compound; symmetry; system; method; remark; result; experimental value
Sn2PtS6; -; sheet; DFT-LDA; doubtful: it includes the strain energy of another functional's geometry; ΔE_f -0.50 eV per atom; -
Ta6CuC3S6; C2/m; -; MACE-MPA-0 (machine-learned potential); -; compression modulus 94 GPa; -
ordered Hf0.75Zr0.25PdGe; Cm; -0.5% strain applied along the [100] axis; PET-OMat-S (machine-learned potential); -; volume per atom 17.7 Å³/atom; -
AgCuHgSnSe4; Ama2; -; DFT-LDA; -; volume per atom 25.5 Å³/atom; -
indium fluoride (InF3); Pm-3m; -; TASK; -; theoretical min. direct gap 7.041 eV; InF3 (R-3c): band gap = 8.2 eV
intermetallic RuCu3Al5; I-4m2; -; r²SCAN+rVV10; -; theoretical band gap 0.00 eV; -
RbKSc2As2O; I4mm; -; SevenNet-l3i5 (machine-learned potential); -; ΔE_f -1.49 eV per atom; -
ZrS; P4/nmm; -; DFT-LDA; -; volume per atom 16.9 Å³/atom; volume = 19.88 Å³/atom (diffraction)